Calculated properties

crystal  symmetry  case  method  remark  maximum zone-center phonon frequency (no LO-TO splitting) [1/cm]  experimental value
molybdenum trichloride (MoCl3)  R-3c  -  HSE  not the ground state; without LO-TO splitting  333  -
CuZnSc4Mg4  Cmmm  -  r²SCAN  without LO-TO splitting  268  -
PdNb2Si2  Immm  +0.75% uniaxial strain along [100]  r²SCAN  without LO-TO splitting  484  -
hexagonal tungsten carbide  P-6m2  -1.5% biaxial strain in the (11-20) plane  HSE  without LO-TO splitting  676  -
PbBrI  R-3m  -1% biaxial strain in the (0001) plane  rVV10  without LO-TO splitting  133  -
Mg2Pd2Sc  P-3m1  -  GGA-PBEsol  without LO-TO splitting  280  -
GaInPAs  P3m1  -  r²SCAN  without LO-TO splitting  363  -
NbWVC3  Amm2  -  GGA-PBEsol  without LO-TO splitting  618  -
InZnPtBa  R3m  -  PET-OMAD-S (machine-learned potential)  without LO-TO splitting  183  -
CuAuHf2  P4/mmm  -  PET-OMAD-S (machine-learned potential)  without LO-TO splitting  140  -
Pb3Zn2Se5  R3m  +2% biaxial strain in the (0001) plane, other dimensions held  r2SCAN+rVV10  without LO-TO splitting  232  -
Al2PtHf6  P-62m  -3% biaxial strain in the (11-20) plane  r²SCAN  without LO-TO splitting  341  -
VTi2Si2  P4/mbm  +1% uniaxial strain along [110]  MACE-MPA-0 (machine-learned potential)  without LO-TO splitting  417  -
AuCs4RbP2  R-3m  -  HSE  without LO-TO splitting  291  -
Zn2Ag2Ca3P4  P-3m1  -  HSE  without LO-TO splitting  301  -
TiAg2BaF8  P2/m  +1.5% biaxial strain in the (100) plane  GGA-PBEsol  without LO-TO splitting  576  -
ZrNbMoRu  F-43m  -  MACE-MPA-0 (machine-learned potential)  without LO-TO splitting  214  -
HfAl2  Cmmm  -  SevenNet-l3i5 (machine-learned potential)  without LO-TO splitting  334  -
Ta2TiW3  Cmmm  -  MACE-MPA-0 (machine-learned potential)  without LO-TO splitting  209  -
Ag2La2O5  C2/m  at 4 GPa  r²SCAN  without LO-TO splitting  563  -
Zn2HgBeS4  R3m  -  r²SCAN  without LO-TO splitting  597  -
zincblende SiGe  F-43m  +0.75% uniaxial strain along [110]  SevenNet-l3i5 (machine-learned potential)  without LO-TO splitting  337  Si0.5Ge0.5 (diamond-type random alloy, Fd-3m): highest zone-centre phonon = 490 cm⁻¹ (film, 300 K, Raman scattering)
SrGeNb2O8  C2/m  -3% biaxial strain in the (001) plane  HSE  without LO-TO splitting  945  -
monoclinic BiBa2SbO6  -  +3% uniaxial strain along [100]  GGA-PBEsol  without LO-TO splitting  648  -
Al3CoIr2  P4/mmm  -  HISS  without LO-TO splitting  427  -
NaICl2  P63/mmc  -  r²SCAN  without LO-TO splitting  288  -
Rb4HCl3  Cmmm  at 6 GPa  r²SCAN  without LO-TO splitting  690  -
AlIn3O6  R3  -  r²SCAN  without LO-TO splitting  650  -
AuCs3Cl2  I4/mmm  -  MACE-MPA-0 (machine-learned potential)  without LO-TO splitting  101  -
AlNiRuMn  F-43m  +2.25% uniaxial strain along [001]  SevenNet-0 (machine-learned potential)  without LO-TO splitting  286  -
Sc2Co3Ga  R-3m  at 2.5 GPa  HSE03  without LO-TO splitting  371  -
BaSi2  P4332  +1.2% biaxial strain in the (001) plane  PET-OMat-S (machine-learned potential)  without LO-TO splitting  324  BaSi2 (orthorhombic, Pnma): highest zone-centre phonon = 486 cm⁻¹ (film, Raman microscopy)